Calculated properties

reidite (zirconium orthosilicate) was studied in SCAN (remark: doubtful), where its electron effective mass equals 3.68 m0.
Within LAK, wurtzite aluminum antimonide is found to have an atomic volume of 31 A^3/atom. As measured, AlSb (F-43m) has a volume of 28.86 Å³/atom (diffraction).